Simulation summary

PBE run on triclinic Sc2AlIn3N6 (P1), at p = 2.5 GPa finished: computed direct gap E_g,dir = 1.738 eV
GW (G0W0@PBE) run on trigonal HfSSe (P3m1), at p = 2 GPa finished: computed direct gap E_g,dir = 2.237 eV
GW (G0W0@PBE) run on trigonal ordered Ge0.625Si0.375 (P3m1), uniaxial strain ∥ [11-20]: +1% finished: computed direct gap E_g,dir = 0.749 eV
PBEsol run on triclinic In2GaAl3P2N4 (P1), biaxial ε_∥ = +3.6%, (001) plane finished: computed direct gap E_g,dir = 0.863 eV
PBE+D4 run on orthorhombic Ga2Al2AsP3 (Fmm2), uniaxial strain ∥ [010]: +1% finished: computed direct gap E_g,dir = 1.491 eV
GW (G0W0@PBE) run on GaAlPAs (R3m) finished: computed direct gap E_g,dir = 2.265 eV
LDA run on ilmenite MgSnO3 finished: computed direct gap E_g,dir = 2.508 eV
HSE06 run on 15R-SiC (R3m) finished: computed direct gap E_g,dir = 4.312 eV; vs observed: SiC (3C, F-43m): smallest direct gap 6.0 eV (298 K)
HSE06@PBE run on wurtzite MgO, uniaxial strain ∥ [11-20]: +0.8% finished: computed direct gap E_g,dir = 5.022 eV; vs observed: unstrained MgO (rocksalt, Fm-3m): band gap 7.77 eV (300 K)
HSE06 run on rhombohedral NaTaO3 (R3c) finished: computed direct gap E_g,dir = 4.165 eV; vs observed: NaTaO3 (perovskite, Pnma): band gap 4.0 eV (approximate)
PBEsol run on hexagonal ordered Si0.5Sn0.5 (P63mc), initial symmetry P63mc, configuration 2 finished: computed direct gap E_g,dir = 0.289 eV
HSE06@PBE run on trigonal Mg2SiO4 (P-3m1), uniaxial strain ∥ [0001]: +1% finished: computed direct gap E_g,dir = 6.533 eV; vs observed: unstrained Mg2SiO4 (forsterite, Pnma): band gap 8.4 eV (single crystal)
PBE0 run on trigonal Ga2CS (P3m1) finished: computed direct gap E_g,dir = 3.051 eV
MS2 run on monoclinic Sn4Ge3Si5 (Cm) finished: computed direct gap E_g,dir = 0.487 eV
PBE run on LaOBiS2, two-dimensional (2D) nanosheet, -0.8% in-plane biaxial strain finished: computed direct gap E_g,dir = 0.925 eV
RPBE run on orthorhombic Na3AgS2 (Ibam) finished: computed direct gap E_g,dir = 2.503 eV
PW91 run on GeSi5 (P2/m), on the lattice of SnSi5 finished: computed direct gap E_g,dir = 0.765 eV
GW (G0W0@PBE) run on YLiOSe (P3m1), on the lattice of YLiOTe finished: computed direct gap E_g,dir = 2.288 eV
r2SCAN run on monoclinic Sc3GaAlN5 (Cm) finished: computed direct gap E_g,dir = 1.795 eV
PBE run on rhombohedral Y2ZnO4 (R3m) finished: computed direct gap E_g,dir = 2.297 eV
TPSS run on rhombohedral ordered Hf0.5Ti0.5O2 (R-3m) finished: computed direct gap E_g,dir = 1.955 eV
HSEsol run on SnS2 (Fd-3m) finished: computed direct gap E_g,dir = 2.103 eV; vs observed: SnS2 (P-3m1): smallest direct gap 2.88 eV (optical measurement)
SCAN run on orthorhombic ordered Ge0.25Si0.75 (Pmma) finished: computed direct gap E_g,dir = 0.809 eV
PBE run on ordered Hf0.75Ti0.25Se2, two-dimensional (2D) nanosheet, ε_yy = +1%, other strain components zero, y in-plane and ⊥ shortest lattice vector finished: computed direct gap E_g,dir = 0.266 eV